Simulation summary

With evGW0, we obtain for Mg4Zn11BeS16 in I-42m a theoretical electronic band gap of 4.41 eV.
Calculations on the (10-10) surface of Zr3O in R-3c with r²SCAN yield a surface energy of 1.94 J/m2.
Calculations on a $\mathrm{H_{i}}$ center in ZrTiO$_4$ in P2$_1$2$_1$2 with the study of a defect (r2SCAN, against HSE06's band edges, with one trapped carrier's self-interaction removed) yield a defect formation energy (DFE) with E$_F$ at the center of the band gap, under defect-favoring growth conditions of -0.24 eV.
With r²SCAN, we obtain for Ti$_2$NbTl (0 0 1) in P4/mmm (remark: on the Ti side of (001), O next to Ti, H to Nb and Ti) a r2SCAN dissociative adsorption energy of H$_2$O (adjacent fragments) of -2.60 eV.
Calculations on MgTiN$_2$ in R$\bar{3}$m with G0W0 from r2SCAN yield a theoretical direct–fundamental quasiparticle gap difference (G₀W₀, electron–hole interaction neglected) of 1.19 eV.
With r2SCAN+rVV10, we obtain for InP$_3$O$_9$ in Cc a crystallographic density D$_x$ of 3.47 g cm⁻³, an E$_{compound}$ − E$_{competing}$ phases of -63 meV per atom and a cohesive energy of 5.27 eV atom⁻¹. As measured, it has a density of 3.44 g/cm³ (monoclinic, calculated from lattice parameters).
Calculations on Ba$_2$SbI in R$\bar{3}$m with r2SCAN+rVV10 yield a formation energy from the elements of -1.67 eV atom⁻¹.
Calculations on NbIr$_2$ in I4$_1$/amd with r²SCAN yield a volume per atom of 15.2 Å^3/atom.
Calculations on a neutral O vacancy in BaRu2O6 in P-31m with r2SCAN with the RPA's correction yield a RPA-corrected oxygen vacancy formation energy of 3.05 eV.
Calculations on farringtonite Mg$_3$(PO$_4$)$_2$ with r2SCAN+rVV10 yield a volume per atom of 12.0 Å^3/atom. When it is measured, the volume is 12.24 Å³/atom (296 K, diffraction).
Calculations on Sr2Pt7AlAs3 in I-4m2 with r²SCAN yield a G of 36 GPa and an elastic modulus (E) of 100 GPa.
Calculations on NbNiAs in Pnma with GGA-PBEsol yield a G of 83 GPa and an elastic modulus (E) of 220 GPa.